Computed values

compound & symmetry & system & experiment & functional & remark & result \\
\hline
cubic In & I$\bar{4}$3d, #220 & - & In (I4/mmm): volume = 26.14 Å³/atom (diffraction) & PET-OMAD-S (machine-learned potential) & - & volume 26 Å³/atom \\
MnP-type NiSi & Pnma, #62 & -1% (001) biaxial strain & unstrained NiSi (Pnma): band gap = 0 eV (metallic, no gap) & rSCAN & - & theoretical band gap 0.0 eV \\
3C-SiC & F$\bar{4}$3m, #216 & - & band gap = 2.2 eV (3C, bulk) & PBE & - & theoretical band gap 1.4 eV \\
WN & P63/mmc & +2.25% uniaxial strain along [1-100] & - & PBE & - & density of states within about 0.2 eV of the Fermi level 0.323 states/eV per atom; energy relative to the unstrained cell 8.126 meV/atom; uniaxial stress, positive in tension 11.62 GPa \\
orthorhombic Ba$_{10}$InAl$_{10}$Bi & Pmm2, #25 & +1.6% (001) biaxial strain & - & PBEsol & - & volume 32 Å³/atom \\
rhombohedral ordered ZnIn$_{0.5}$Ga$_{1.5}$O$_4$ & R$\bar{3}$m, #166 & - & - & PBE0@PBE & - & theoretical smallest direct gap 4.446 eV \\
HfSSe & - & sheet & - & HSE06 & - & theoretical smallest direct gap 2.421 eV \\
WMoS2Se2 & P-6m2 & +3.6% biaxial strain in the (0001) plane, other dimensions held & - & optB86b-vdW & - & energy relative to the unstrained cell 36.44 meV/atom; mean in-plane stress, positive in tension 7.921 GPa \\
orthorhombic SnSi$_2$O$_6$ & C222, #21 & external pressure of 2.5 GPa & - & r2SCAN & - & hole mass (harmonic mean over directions) 1.824 m_e \\
CaLaCu4Ge4 & C2/m & - & - & r2SCAN & - & density of states within about 0.2 eV of the Fermi level 0.316 states/eV per atom \\
cubic ordered BaZr$_{0.5}$Ti$_{0.5}$O$_3$ & Fm$\bar{3}$m, #225 & -0.5% strain applied along the [111] axis & - & r2SCAN & - & energy relative to the unstrained cell 0.358 meV/atom; uniaxial stress, positive in tension -1.364 GPa \\
NaMg4LaAs4 & P2/m & - & - & PBEsol & - & volume 24 Å³/atom \\
trigonal SrAl$_2$Si$_2$ & P$\bar{3}$m1, #164 & - & - & PBEsol & doubtful & Drude plasma energy (in the basal plane) 2.370 eV \\
tetragonal Ba$_2$AlTaO$_6$ & P4/mmm, #123 & - & - & PBE & without LO-TO splitting & highest zone-center phonon frequency 675 cm-1 \\
Ruddlesden-Popper Sr$_2$MnO$_4$ & - & - & volume = 12.80 Å³/atom (diffraction) & MACE-MPA-0 (machine-learned potential) & - & volume 14 Å³/atom \\
IrSn4 & Ccce & - & IrSn4 (I41/acd): band gap = 0 eV (a metal, no gap) & PBEsol & - & theoretical band gap 0.0 eV \\